Simulation summary

Task: estimate the PBEsol result for GaAl2As3 (Imm2).
Answer: calculated smallest direct gap 1.361 eV

Q: What does PBE0@PBE give for AlGa<sub>5</sub>As<sub>6</sub> (Cm) (under uniaxial strain of +1.6% in the [001] direction)?
A: The calculated smallest direct gap is 1.751 eV.

Task: estimate the HSE03 result for GeSi<sub>2</sub> (P3m1).
Answer: calculated smallest direct gap 0.892 eV

Q: What does B3LYP give for Al<sub>2</sub>NP (P3m1)?
A: The calculated smallest direct gap is 0.797 eV.

Q: What does LDA give for Ta<sub>2</sub>O<sub>5</sub> (Pbam)?
A: The calculated smallest direct gap is 2.932 eV.
In the lab, Ta2O5 (Amm2) shows a band gap of 4.0 eV (powder, diffuse reflectance).

Task: estimate the HSE06@PBE result for SnAl<sub>2</sub>BaO<sub>6</sub> (R32).
Answer: calculated smallest direct gap 1.720 eV

Task: estimate the HSEsol result for NbScN<sub>2</sub>O (Cmmm).
Answer: calculated smallest direct gap 2.596 eV

Q: What does LDA give for Si<sub>3</sub>CO<sub>8</sub> (C2)?
A: The calculated smallest direct gap is 5.605 eV.

Q: What does PBEsol give for TiPbO<sub>3</sub> (Pm-3m) (using the PbHfO<sub>3</sub> cell parameters)?
A: The calculated smallest direct gap is 1.690 eV.

Q: What does HSE06@PBE give for ilmenite-type NaNbO3 (R-3) (+2% uniaxial strain along [11-20])?
A: The calculated smallest direct gap is 5.923 eV.
As measured, unstrained NaNbO3 (Pbcm) has a smallest direct gap of 4.45 eV (295 K, spectroscopic ellipsometry).

Q: What does PBEsol give for Al<sub>2</sub>GaInN<sub>4</sub> (P-42m) ([001] axis strained by +1.6%, remaining dimensions unchanged)?
A: The calculated smallest direct gap is 1.780 eV.

Task: estimate the PBE result for Sn<sub>2</sub>MgCdO<sub>6</sub> (R3) ((11-20) in-plane biaxial strain of +2.4%, no out-of-plane cell relaxation).
Answer: calculated smallest direct gap 1.491 eV